- Mg (#225): PBE compression modulus 36 GPa; vs observed: Mg (P63/mmc): bulk modulus = 35.4 GPa (isothermal)
- SiGe (#164): PBE compression modulus 74 GPa
- InS (#225), lattice parameters set to InSe values: PET-MAD-S 1.6 (machine-learned potential) compression modulus 42 GPa
- Hf2MoN3 (#139): MACE-MPA-0 (machine-learned potential) compression modulus 309 GPa
- In2SeS (#160): PBE+D3 compression modulus 28 GPa
- LaYbTi2O6 (#123): MACE-MPA-0 (machine-learned potential) compression modulus 184 GPa
- MoSn2 (#180): LDA compression modulus 146 GPa
- ZrCu2Au (Fm-3m): PBEsol compression modulus 167 GPa
- Sc4C3 (#166): PET-OMat-S (machine-learned potential) compression modulus 118 GPa; vs observed: Sc4C3 (I-43d): bulk modulus = 157 GPa
- Pd3Fe (#221), lattice parameters set to Ni3Fe values: PET-OMat-S (machine-learned potential) compression modulus 667 GPa; vs observed: Pd3Fe (atomically ordered cubic (Cu3Au type), Pm-3m): bulk modulus = 183 GPa (high-pressure powder neutron diffraction)
- CdHgZn2S4 (#156): PET-MAD-S 1.6 (machine-learned potential) compression modulus 65 GPa
- Mg3SeTe2 (#71): PET-OMat-S (machine-learned potential) compression modulus 50 GPa
- CdHgSTe (#25): LDA compression modulus 54 GPa
- MoCo2Al (#123): SevenNet-l3i5 (machine-learned potential) (remark: doubtful: the cell is unstable against strain in DFT) compression modulus 235 GPa
- SnSi3CGe3 (#8): MACE-MPA-0 (machine-learned potential) compression modulus 62 GPa
- Li2CoTiO4 (P1), P1 order: rigid-ion Morse (force field) (remark: not the ground state) compression modulus 130 GPa
- AlN: PBE compression modulus 193 GPa; vs observed: bulk modulus = 211 GPa
- Al2NP (#160): MACE-MPA-0 (machine-learned potential) compression modulus 113 GPa
- Cd2HgS2Se (Imm2): PET-OMAD-S (machine-learned potential) compression modulus 56 GPa
- Ge2BiSbTe5 (P1), P1 order with 67% unlike pairs: SevenNet-l3i5 (machine-learned potential) compression modulus 23 GPa
- Y2GaN3 (I4/mmm): PBEsol compression modulus 164 GPa
- zinc-blende AlP: GFN1-xTB (tight binding) compression modulus 70 GPa; vs observed: bulk modulus = 95 GPa
- Pd2PtNi5 (#65): MACE-MPA-0 (machine-learned potential) compression modulus 195 GPa
- Al4NP3 (#160), lattice parameters set to Ga4NP3 values: PET-MAD-S 1.6 (machine-learned potential) compression modulus 95 GPa
- InAuP2 (#160): PET-OMAD-S (machine-learned potential) compression modulus 81 GPa
- VHfCN (#123): MACE-MPA-0 (machine-learned potential) compression modulus 244 GPa
- Mg2Zn3S4Se (R3m): PET-OMAD-S (machine-learned potential) compression modulus 64 GPa
- InAl2Sb3 (P3m1): PET-OMAD-S (machine-learned potential) compression modulus 46 GPa
- TaNbN2 (#187): PET-OMat-S (machine-learned potential) compression modulus 338 GPa
- wurtzite BeSe: PBE compression modulus 75 GPa; vs observed: BeSe (zincblende, F-43m): bulk modulus = 92 GPa
- GaAl4As5 (Cm): PET-MAD-S 1.6+D3(BJ) (machine-learned potential) compression modulus 70 GPa
- Au2Sb (Fd-3m): PBEsol compression modulus 127 GPa